## Mo2Ru3Ni [P-6m2], +6.75% shear strain between [11-20] and [1-100]
LDA results
density of states within about 0.2 eV of the Fermi level: 1.188 states/eV per atom
largest spin moment on one atom: 0.000 μB

## AlTaO4 [F-43m]
LDA results
volume: 23.3 Å³ per atom
measured: AlTaO4 (C2/m): volume 11.73 Å³/atom (diffraction)

## SrHfNiAs2 [I-4m2]
r2SCAN results
volume: 21.7 Å³ per atom

## ScZn2Ga [P4/mmm]
HSE06 results
density of states within about 0.2 eV of the Fermi level: 0.455 states/eV per atom
mean Fermi velocity: 7.088 10⁵ m/s

## Fr2AsCl5 [I4mm]
r2SCAN results
remark: without LO-TO splitting
highest zone-center phonon frequency: 365 cm⁻¹

## VSn [P6/mmm]
HSE06 results
remark: doubtful: it includes the strain energy of another functional's geometry
formation energy: -0.14 eV per atom

## La3InS6 [R3]
r2SCAN results
remark: without LO-TO splitting
highest zone-center phonon frequency: 307 cm⁻¹

## SnSiGe2 [Pmc2_1]
HSE06 results
calculated smallest direct gap: 0.344 eV

## Ca4AsSbO [I4mm]
HSE06 results
lowest optical phonon at the zone centre (negative if imaginary): 89.84 cm⁻¹

## Li3YSc2S3Te3 [P31m], -1.6% biaxial strain in the (10-10) plane
r2SCAN results
remark: without LO-TO splitting
highest zone-center phonon frequency: 412 cm⁻¹

## Ta3Co [P4/mmm]
HSE06 results
remark: without LO-TO splitting
highest zone-center phonon frequency: 217 cm⁻¹

## K2OsO2Cl4 [I4/mmm]
HSE06 results
lattice constant a: 7.130 Å
lattice constant c: 8.846 Å
density: 3.266 g/cm³
mean distance to the nearest neighbour: 2.382 Å
mean distance from Cl to its nearest neighbour: 2.392 Å
measured: a = 6.991, c = 8.752 Å (tetragonal, X-ray diffraction), density 3.4 g/cm³ (tetragonal, single crystal)